Calculated properties

monoclinic Hf3S2Se2Te2 (C2/m, #12) was studied in rev-vdW-DF2, where its N(E) within ~0.2 eV of EF equals 0.155 states/eV per atom.
Within PBEsol, the (100) facet of tetragonal niobium(IV) sulfide (P42/mnm, #136) (slab thickness = 15.0 Å) is found to have a surface energy γ of 0.6 J/m².
Within LDA, the (100) facet of tetragonal Al4CuRh (I422, #97) (slab thickness = 12.0 Å) (remark: doubtful: it includes the strain energy of another functional's geometry) is found to have a surface energy γ of 1.8 J/m².
S_I in a sheet of zinc(II) iodide (sublattice concentration 1/24) was studied in PBEsol, where its ionization energy equals 5.9 eV.
Neutral Vac_S (site 2 of 3) in a sheet of Nb2PdS6 (27-atom host supercell) was studied in LDA (remark: doubtful: the average over energy may be far from the value at the Fermi level itself, and can even change the other way), where its N(E) within ~0.4 eV of EF equals 0.246 states/eV per atom.
Se substituting for Cl in ZrNCl (R-3m) (1 in 8) was studied in PBE+D3(BJ), where its lattice parameter a equals 3.602 Å, its unit-cell edge length c equals 27.71 Å, its mean distance between the dopant and its 6 nearest neighbours equals 2.999 Å and its relative change in mean atomic volume equals 0.699 %.
Within optB88-vdW, 2H-tungsten(IV) sulfide (P63/mmc, #194) is found to have a V/N of 18 Å3/atom. As measured, WS2 (P63/mmc) has a volume of 17.68 Å³/atom (diffraction).
The (11-20) facet of rhombohedral B2NP (R3m, #160) (slab thickness = 10.2 Å) was studied in HSE06 (remark: doubtful: the step to a band edge, which was taken from another method's bands, may not hold here), where its EA equals 4.4 eV.
BiAsFeAlO6 (R3) was studied in PBEsol0, where its magnetization M equals 0.5 μB/atom.
C_N (next to 2 Mo and 4 Ti) in tetragonal MoTiN (I-4m2, #119) (10% C-doped, under +0.8% (001) epitaxial strain) was studied in PBE, where its lattice parameter a equals 4.280 Å, its unit-cell edge length c equals 8.007 Å, its mean distance between the dopant and its 6 nearest neighbours equals 2.112 Å and its relative change in mean atomic volume equals 0.687 %.
Within PBEsol, B1 tantalum(IV) carbide is found to have a V/N of 11 Å3/atom. In experiments on it, the volume is 11.04 Å³/atom (diffraction).
Within PBE, Si7C (P-43m) is found to have a N(E) within ~0.4 eV of EF of 0.083 states/eV per atom, a highest Gamma-point phonon wavenumber of the calculated cell of 574.2 cm-1 and a mixing energy relative to C and Si in the Fd-3m structure of 176.5 meV/atom.
Within r2SCAN, triclinic ordered PdTe0.25Se0.25S1.5 (P1, #1) (remark: doubtful: it includes the strain energy of another functional's geometry) is found to have a formation energy per atom of -0.3 eV per atom.
The (100) facet of tetragonal Ru2LaSi2 (I4/mmm, #139) (slab thickness = 8.4 Å) was studied in PBEsol, where its surface energy γ equals 2.2 J/m².
Within HSE06@PBE, the (010) facet of orthorhombic aluminum(III) oxide (Pnnm, #58) (slab thickness = 19.4 Å) is found to have a calculated minimum direct band gap of 4.960 eV. Experimentally, bulk Al2O3 (R-3c) has a band gap of 9.0 eV.
Within PBEsol, a 2D slab of 2H-molybdenum(IV) telluride (P63/mmc, #194) (3 layers thick) is found to have a me* of 0.53 mₑ.
Neutral In_Al (site 2 of 2) in trigonal Al2InSb3 (P3m1, #156) (24-atom host supercell) was studied in HSE06@PBE, where its calculated largest energy gap near the Fermi level equals 1.057 eV and its calculated gap between the highest occupied and lowest unoccupied levels equals 1.057 eV.
A (101)-oriented film of ditantalum silicide (around 10 angstroms thick, outermost silicon swapped out for lead) was studied in r2SCAN, where its N(E) within ~0.2 eV of EF equals 0.639 states/eV per atom.
Within PBEsol, the (001) facet of monoclinic Al2NiCo (P21, #4) (slab thickness = 4.6 Å) is found to have a mean NN distance of 2.340 Å, a separation of the film's two opposite outermost atomic planes of 2.983 Å and a shortest interatomic distance d_min of 2.299 Å.
Within PBE, neutral Vac_Co (12-fold site) in tau-Co21Zr2B6 (29-atom supercell, referenced to the pure elements) is found to have a ΔEf of 1.2 eV.
Within PET-OMat-S (machine-learned potential), the (11-20) facet of rhombohedral In2CTe (R3m, #160) (slab thickness = 4.0 Å) is found to have a surface energy γ of 0.3 J/m².
The (11-20) facet of hexagonal titanium(III) nitride (P-6m2, #187) (slab thickness = 10.1 Å) was studied in PBEsol, where its mean NN distance equals 2.043 Å, its separation of the film's two opposite outermost atomic planes equals 8.340 Å and its shortest interatomic distance d_min equals 1.915 Å.
The (110) facet of orthorhombic Ni2CoMn (Pmmm, #47) (slab thickness = 8.3 Å) was studied in PET-OMat-S (machine-learned potential), where its surface energy γ equals 2.0 J/m².
monoclinic Sc4O3Se2S (C2, #5) was studied in PBE, where its shortest interatomic distance d_min equals 2.166 Å.
Within PBEsol, a (11-20) film of ZnSiCS (about 8 Å thick (on the ordered crystal's own axes), with O for the outermost S) is found to have an EA of 4.1 eV.
The (100) facet of orthorhombic ordered Mg0.5Zn0.5O (Cmmm, #65) (slab thickness = 11.6 Å) was studied in PBEsol, where its surface energy γ equals 3.0 J/m².
Within r2SCAN, a neutral C-on-Sn antisite in Nb2CSn MAX phase (P63/mmc) (32-atom cell, from the pure elements) (remark: doubtful: it includes the strain energy of another functional's geometry) is found to have a ΔEf of 2.3 eV.
The (11-20) surface of FePd (R-3m) (6.8 Å film) was studied in PBEsol (remark: doubtful: it includes the strain energy of another functional's geometry), where its surface energy γ equals 2.2 J/m².
Within PBE, the (100) surface of AuCu2Sn (Ama2) (8.9 Å film) is found to have a N(E) within ~0.2 eV of EF of 0.305 states/eV per atom.
monoclinic BiSbSe2Te (P2/m, #10) was studied in PBEsol+D3(BJ), where its harmonic mean of the directional hole effective masses equals 0.116 mₑ.
Within r2SCAN, triclinic ordered Cd0.6Hg0.2Mg0.1Zn0.1Se (P1, #1) is found to have an average distance d_avg from Mg to the 4 nearest atoms of 2.586 Å.
The (010) facet of lautite (CuAsS) (Pnma, #62) (slab thickness = 7.7 Å) was studied in r2SCAN, where its N(E) within ~0.2 eV of EF equals 0.297 states/eV per atom.